Compound, Space group, Case, Theory, Calculated energy gap [eV], experiment
CaMgSbCl, R-3m, -, HSE06+D3, 2.1, -
InGa5Sb6, R3, -, DFT-LDA, 0.0, -
TaVSiC3, P3m1, -, PBEsol+DMFT, 0.0, -
LiCa2AgBr6, R3, "+4.5% uniaxial strain along [1-100], other dimensions held", sX-LDA, 4.3, -
ZrAuCuAl, F-43m, on the lattice of ZrNiCuAl, HISS, 0.0, -
Ba2Pt2ZnCd, C2/m, -, r²SCAN+SOC, 0.0, -
CdHgZn2S4, R3m, -, B1WC, 1.6, -
AgInCl3Br, P1, -, evGW0@r²SCAN, 5.1, -
ScIn2YN4, R3m, -, DD-RSH-CAM, 2.4, -
Ta3Se2, I4/mmm, -, HSE06 hybrid DFT, 0.0, -
GaBNSb, P3m1, -, HISS, 0.0, -
BaMg2Bi2O8, R-3, -, r2SCAN meta-GGA, 1.3, -
SnPb3STeSe2, Pmm2, +1% uniaxial strain along [100], AM05, 0.2, -
LaScTa2O8, C2, "-3% biaxial strain in the (100) plane, other dimensions held", GW (G0W0 from HSE06), 6.0, -
RbPN2, Fd-3m, -, HSE06 hybrid DFT, 4.4, -
Sr3SbBr3, Pm-3m, -, HSE06 hybrid DFT, 2.3, -
SrSnS3, Pnma, on the lattice of CaSnS3, HSE06 hybrid DFT, 1.7, -
α-Si3N4, -, +2.25% shear strain between [0001] and [11-20], GW (G0W0 from r²SCAN), 6.5, "unstrained Si3N4 (P31c): optical gap = 5.6 eV (powder, diffuse reflectance edge)"
Ti2PtNiGe2, R3m, -1% uniaxial strain along [0001], TASK, 1.0, -
KLi2Bi, Pmmn, -, WC, 0.3, -
ordered In0.2Ga0.8P, R3m, -2% uniaxial strain along [0001], HSE06 hybrid DFT, 1.9, -
zinc-blende BeTe, -, -, PBEsol+SOC, 1.6, band gap = 2.7 eV (zincblende)
AgCu2PS4, Pmn21, +2.4% uniaxial strain along [010], DFT-LDA, 1.0, -
GaAl3As3Sb, P3m1, +2.4% biaxial strain in the (0001) plane, r2SCAN meta-GGA, 0.4, -